[LDA] SnSi3 (P3m1, no. 156), on the lattice of GeSi3: lowest Γ-point phonon frequency excluding acoustic modes (imaginary reported as negative) = 37.01 1/cm
[PBE] TlI, sheet, +0.5% biaxial strain in its plane: lowest Γ-point phonon frequency excluding acoustic modes (imaginary reported as negative) = 19.74 1/cm
[MACE-MPA-0 (machine-learned potential)] Sr2HfZrO6 (Amm2, no. 38): lowest Γ-point phonon frequency excluding acoustic modes (imaginary reported as negative) = 18.83 1/cm
[PBE+D3] BaS (P63/mmc): lowest Γ-point phonon frequency excluding acoustic modes (imaginary reported as negative) = 49.77 1/cm
[PET-OMat-S (machine-learned potential)] GeSe, two-dimensional crystal, -1% biaxial strain in its plane (remark: doubtful: it relaxed to a cell whose proportions differ from the given one's by over 8%): lowest Γ-point phonon frequency excluding acoustic modes (imaginary reported as negative) = 69.61 1/cm
[PBEsol] Al2PAs (R3m, no. 160), +0.5% biaxial strain in the (0001) plane: lowest Γ-point phonon frequency excluding acoustic modes (imaginary reported as negative) = 85.79 1/cm, direction-averaged optical dielectric constant = 8.929
[LDA] Mg2SnSiN4 (I-4): lowest Γ-point phonon frequency excluding acoustic modes (imaginary reported as negative) = 229.6 1/cm, direction-averaged optical dielectric constant = 5.095
[PBEsol] LiAuSe (P63/mmc, no. 194), on the lattice of LiAuTe: lowest Γ-point phonon frequency excluding acoustic modes (imaginary reported as negative) = -111.2 1/cm
[PBEsol] Cd2Zn2S3Se (P3m1, no. 156), -1.5% biaxial strain in the (0001) plane: lowest Γ-point phonon frequency excluding acoustic modes (imaginary reported as negative) = 26.97 1/cm
[optB88-vdW] LiCuFBr (P3m1, no. 156) (remark: doubtful: it relaxed to a cell whose proportions differ from the given one's by over 8%): lowest Γ-point phonon frequency excluding acoustic modes (imaginary reported as negative) = -148.6 1/cm
[vdW-DF-C09] alpha-TiNBr (Pmmn, no. 59), -4.5% uniaxial strain along [001]: lowest Γ-point phonon frequency excluding acoustic modes (imaginary reported as negative) = 83.93 1/cm
[PBEsol] cubic BAs (F-43m), +1.12% shear strain between [110] and [001]: lowest Γ-point phonon frequency excluding acoustic modes (imaginary reported as negative) = 686.5 1/cm, direction-averaged optical dielectric constant = 9.879, directionally averaged long-wavelength refractive index = 3.143 [measured: unstrained BAs (F-43m): refractive index = 3.02 (single crystal, at 778 nm, Brewster angle)]
[PBEsol] Al4PAs2Sb (Cm, no. 8): lowest Γ-point phonon frequency excluding acoustic modes (imaginary reported as negative) = 59.14 1/cm
[PET-OMAD-S (machine-learned potential)] K2WO4 (C2/m), +0.8% biaxial strain in the (001) plane: lowest Γ-point phonon frequency excluding acoustic modes (imaginary reported as negative) = 23.33 1/cm
[PBE+D3(BJ)] wurtzite AlN (P63mc): lowest Γ-point phonon frequency excluding acoustic modes (imaginary reported as negative) = 235.0 1/cm
[MACE-MPA-0 (machine-learned potential)] CuPt-ordered GaAlAs2, at 0.5 GPa: lowest Γ-point phonon frequency excluding acoustic modes (imaginary reported as negative) = 70.93 1/cm